First-principles data

K$_2$PbCd$_2$Te$_4$ [#12], +2% uniaxial deformation along [100] by B1WC -> computed E$_{gap}$ 1.79 eV
Cd$_3$ZnS$_4$ [#166] by HSE06 hybrid DFT -> computed E$_{gap}$ 1.08 eV
cubic strontium molybdate(IV) [#221] by r2SCAN meta-GGA -> computed E$_{gap}$ 0.00 eV
NiSn$_8$ [#189] by r²SCAN+rVV10 -> computed E$_{gap}$ 0.00 eV
Mo$_2$SSe$_3$ [#31] by r²SCAN+rVV10 -> computed E$_{gap}$ 0.00 eV
Cs$_4$Ag$_2$PAs [#38], (100)-plane biaxial strain: +1.6%, cell clamped out of plane by DFT (PBEsol) -> computed E$_{gap}$ 0.96 eV
Sc$_3$In$_2$Al$_2$N$_7$ [#160] by HSE06 hybrid DFT -> computed E$_{gap}$ 2.04 eV
Ga$_2$AlAs$_3$ [#36], -1.5% uniaxial deformation along [100] by HSE06 hybrid DFT -> computed E$_{gap}$ 1.78 eV
C$_6$H$_8$O$_4$ [#1], ε$_{biax}$ = +2.4% in the (010) plane by SCAN+rVV10 -> computed E$_{gap}$ 3.69 eV
Cd3STe2 [Imm2], on the lattice of Hg3STe2 by r²SCAN0 -> computed E$_{gap}$ 2.33 eV
stannite Cu$_2$HgSiTe$_4$, +1% uniaxial deformation along [100] by r²SCAN50 -> computed E$_{gap}$ 2.94 eV
InScB$_2$N$_4$ [#156] by GW (G0W0@r²SCAN) -> computed E$_{gap}$ 2.25 eV
ReSn2S2Se4 [P3m1] by HSE06 hybrid DFT -> computed E$_{gap}$ 0.00 eV
InAl3Sb3As [P3m1], -1% biaxial strain in the (11-20) plane by SCAN -> computed E$_{gap}$ 0.00 eV
CsCl-type ThBi by WC -> computed E$_{gap}$ 0.00 eV
GaBN$_2$ [#156], ε$_{biax}$ = +2% in the (0001) plane by HSE06 hybrid DFT -> computed E$_{gap}$ 4.79 eV
trirutile Ta$_2$VO$_6$, ε$_{biax}$ = +1% in the (001) plane by r²SCANh (remark: not the ground state) -> computed E$_{gap}$ 1.14 eV
La7YO12 [Pm], +0.8% biaxial strain in the (001) plane by HSE06 hybrid DFT -> computed E$_{gap}$ 3.82 eV
CdCuMg$_2$O$_4$ [#25] by vdW-DF-cx -> computed E$_{gap}$ 0.00 eV
tetragonal dimolybdenum boride [#140] by DFT (PBEsol) -> computed E$_{gap}$ 0.00 eV [lab value: band gap 0 eV (a metal, no gap)]
Na2YBiTe4 [P2/m] by DFT-LDA -> computed E$_{gap}$ 1.30 eV
NbWZr$_2$S$_8$ [#156], 1.5 GPa by PBEsol+DMFT -> computed E$_{gap}$ 0.00 eV
In$_2$GaTe$_2$S [#99], 3 GPa by DFT-LDA -> computed E$_{gap}$ 0.00 eV
strontium peroxide (SrO$_2$) [#15], under +2.25% shear between [010] and [001] by HSE06 hybrid DFT -> computed E$_{gap}$ 5.06 eV